| compound | space group | method | cell volume per atom [Å³ per atom] | experiment |
|---|---|---|---|---|
| tetragonal zinc molybdenum oxide (ZnMoO<sub>4</sub>) | I-4 | r2SCAN+U | 25.1 | ZnMoO4 (P-1): volume 14.27 Å³/atom (diffraction) |
| hexagonal CoPdP (cobalt palladium phosphide) | P-62m | GGA-PBE | 12.3 | - |